MS0 run on CoPt (P-3m1), +0.5% biaxial strain in the (0001) plane finished: theoretical band gap = 0.00 eV [measured: unstrained CoPt (P4/mmm): band gap = 0 eV (metallic, no gap)]
HSE12s run on CrMoAs2 (Pmc2_1, orthorhombic) finished: average volume per atom = 14.7 A^3/atom
LAK run on Tl3AsS3 (R3m, rhombohedral), (0001) in-plane biaxial strain of -1.6% finished: theoretical band gap = 1.51 eV
LDA run on Hg4SSe3 (P3m1, trigonal), same cell size and shape as Cd4SSe3 finished: theoretical band gap = 0.00 eV
B3LYP run on LiScO2 (R-3m, rhombohedral) (remark: doubtful: the cell is unstable against strain in DFT) finished: c11 = 229.4 GPa, c12 = 63.62 GPa, c13 = 44.47 GPa, c33 = 299.7 GPa, c44 = -8.65 GPa
PBEsol run on BeTe (F-43m), +6.75% shear strain between [110] and [001] finished: energy difference ΔE with respect to the unstrained lattice = 15.95 meV per atom, shear stress component = 3.432 GPa
PBEsol run on Pt4CuAl3 (Pmmm, orthorhombic), at 1.5 GPa finished: electronic density of states near the Fermi level (within about 0.2 eV) = 0.256 states/eV per atom
r²SCAN run on TiZnAl (P6_3/mmc, hexagonal), uniaxial [1-100] strain of -2% finished: energy difference ΔE with respect to the unstrained lattice = 4.156 meV per atom, uniaxial stress (+ tensile, − compressive) = -4.488 GPa
MACE-MPA-0 (machine-learned potential) run on Fe9Ge (C2/m, monoclinic), uniaxial [001] strain of +2.4% finished: energy difference ΔE with respect to the unstrained lattice = 6.533 meV per atom, uniaxial stress (+ tensile, − compressive) = 7.112 GPa
rev-vdW-DF2 run on C32H30O8S2 (P-1, triclinic), at 1 GPa finished: harmonic mean of the directional hole effective masses = 5.475 m₀
PBEsol run on Ti3Cu4 (I4/mmm, tetragonal), (001) in-plane biaxial strain of -1.2% finished: average volume per atom = 13.3 A^3/atom [measured: unstrained Ti3Cu4 (I4/mmm): volume = 13.86 Å³/atom (diffraction)]
PET-OMAD-S (machine-learned potential) run on Hg5Se4Te (P3m1, trigonal), uniaxial [0001] strain of -1.5% finished: average volume per atom = 29.8 A^3/atom